Computed values

1. SnGeSSe3 (space group P3m1), +2% [1-100] uniaxial strain: r2SCAN+D3(BJ) average strain perpendicular to the loading direction -0.578 %
2. rock-salt germanium selenide (space group Fm-3m): DFT (PBEsol) D_calc 5.874 g/cc, average nearest-neighbor distance 2.778 Å, unit cell dimension a 5.555 Å, Se-site bond length averaged over the 6 nearest neighbours 2.778 Å; vs measured: a = 5.73 Å (high-temperature cubic B1); GeSe (orthorhombic, Pnma): density 5.52 g/cm³
3. Ga2Al3Sb5 (space group I-4m2), at 6 GPa: DFT (PBE) unit cell dimension a 4.273 Å, lattice parameter c 29.91 Å, D_calc 5.043 g/cc, average nearest-neighbor distance 2.607 Å, Sb-site bond length averaged over the 4 nearest neighbours 2.608 Å
4. Pb2Si (space group Imm2), +0.75% [100] uniaxial strain: MACE-MPA-0 (machine-learned potential) V/N 33.8 Å3/atom
5. InGaSeTe (space group P4/mmm): DFT (PBE) frequency of the lowest Γ-point optical mode (negative values denote imaginary frequencies) -79.59 cm-1
6. Sr2LaTaAs4 (space group C2/m): DFT (PBE) first-shell ⟨d⟩ at the As site 2.714 Å
7. Sn2GeSi (space group Pm), -2% [001] uniaxial strain: DFT (PBE) unit cell dimension a 7.530 Å, b-axis lattice constant 4.339 Å, lattice parameter c 13.89 Å, D_calc 4.948 g/cc, average nearest-neighbor distance 2.551 Å, shortest Ge–neighbor distance in the first coordination shell 2.462 Å
8. fergusonite YNbO4 (space group C2/c): DFT (PBEsol) minimum nearest-neighbour distance for Nb 1.854 Å
9. silica (space group C2221): PET-OMAD-S (machine-learned potential) V/N 15.3 Å3/atom; vs measured: volume 15.08 Å³/atom (diffraction)
10. MnP-type VAs (space group Pnma), +2% biaxial strain in the (010) plane: DFT (PBE) V/N 15.7 Å3/atom
11. Ge5Si3 (space group P3m1): DFT (PBEsol) calculated band-gap energy 0.28 eV
12. WMo3S2Se6 (space group Cm), -4.5% biaxial strain in the (100) plane: GFN1-xTB (tight binding) (remark: doubtful: it relaxed to a cell whose proportions differ from the given one's by over 8%) harmonic mean of the directional hole effective masses 1.089 m₀, strain energy 44.84 meV atom⁻¹, direction-averaged in-plane stress σip (positive for tension) -8.990 GPa
13. TiSiC2 (space group P3m1): RPBE calculated minimum direct band gap 1.439 eV
14. ScPb2TaO6 (space group Pmm2), Pmm2 chemical order, 67% hetero-pairs: DFT (PBEsol) energy per atom referenced to the Amm2 atomic arrangement -1.896 meV atom⁻¹
15. MoVAl (space group I4mm): DFT (PBE) density of electronic states g(E) within roughly 0.2 eV on either side of the Fermi level 0.648 states/eV per atom, average Fermi velocity 2.765 10⁵ m/s
16. FeCo2Ni (space group P4/mmm): DFT (PBEsol) density of electronic states g(E) within roughly 0.2 eV on either side of the Fermi level 0.968 states/eV per atom, average Fermi velocity 3.041 10⁵ m/s, spin polarization ratio near the Fermi energy -40.43 %, maximum local spin moment 2.531 Bohr magnetons
17. CuAlAsCl (space group R3m), under biaxial strain of -1.2% in the (0001) plane: DFT (PBEsol) harmonic mean of the directional hole effective masses 0.316 m₀, strain energy 2.557 meV atom⁻¹, direction-averaged in-plane stress σip (positive for tension) -1.522 GPa
18. MnCoNi2 (space group F-43m): PET-OMat-S (machine-learned potential) V/N 11.4 Å3/atom
19. Sr2ZrNbO6 (space group Pmm2): vdW-DF-C09 calculated band-gap energy 0.00 eV
20. CaLaV3O7 (space group P21): PBE+U total magnetic moment per atom 0.50 μ_B/atom
21. Ti3MoSi3Ge (space group Pmm2), +2.4% (100) biaxial strain, out-of-plane dimension fixed: DFT-LDA calculated band-gap energy 0.00 eV
22. WMoS2Se2, atomically thin sheet: DFT (PBEsol) electron affinity (EA) 3.94 eV
23. GaAl2P3 (space group P3m1), on the lattice of GaAl2As3: DFT (PBEsol) ε(0) 12.6
24. PbSi4CGe4 (space group Imm2), +3% (001) biaxial strain, out-of-plane dimension fixed: PET-MAD-S 1.6 (machine-learned potential) strain energy 19.95 meV atom⁻¹, direction-averaged in-plane stress σip (positive for tension) 4.840 GPa
25. ZrNbN2 (space group P3m1): DFT (PBEsol) density of states at the Fermi energy 0.810 states/eV per atom, average Fermi velocity 2.685 10⁵ m/s
26. rutile-type zirconia (space group P42/mnm), under biaxial strain of +3.6% in the (001) plane: rigid-ion Morse (force field) strain energy 43.55 meV atom⁻¹, direction-averaged in-plane stress σip (positive for tension) 14.54 GPa
27. KLaO2 (space group R-3m), under biaxial strain of +3.6% in the (10-10) plane: TASK (remark: doubtful) electron band mass 0.94 m₀
28. B2NP (space group R3m): PET-MAD-S 1.6 (machine-learned potential) frequency of the lowest Γ-point optical mode (negative values denote imaginary frequencies) 309.3 cm-1
29. PdAu (space group R-3m), under biaxial strain of -1.5% in the (10-10) plane: DFT (PBE) V/N 16.5 Å3/atom
30. Cs4MnAs2Cl12 (space group R-3m), +1.5% axial strain along [1-100] at fixed cross-section: DFT (PBEsol) average nearest-neighbor distance 2.647 Å, shortest Cl–neighbor distance in the first coordination shell 2.333 Å, longest Cl bond length in the first coordination shell 2.747 Å
31. Pd3Ni3GeSi2 (space group Pm), +3% [100] uniaxial strain: DFT-LDA density of electronic states g(E) within roughly 0.2 eV on either side of the Fermi level 0.249 states/eV per atom
32. AlTiGeN (space group P-6m2), at 1.5 GPa: DFT (PBEsol) (remark: doubtful) density of electronic states g(E) within roughly 0.2 eV on either side of the Fermi level 0.318 states/eV per atom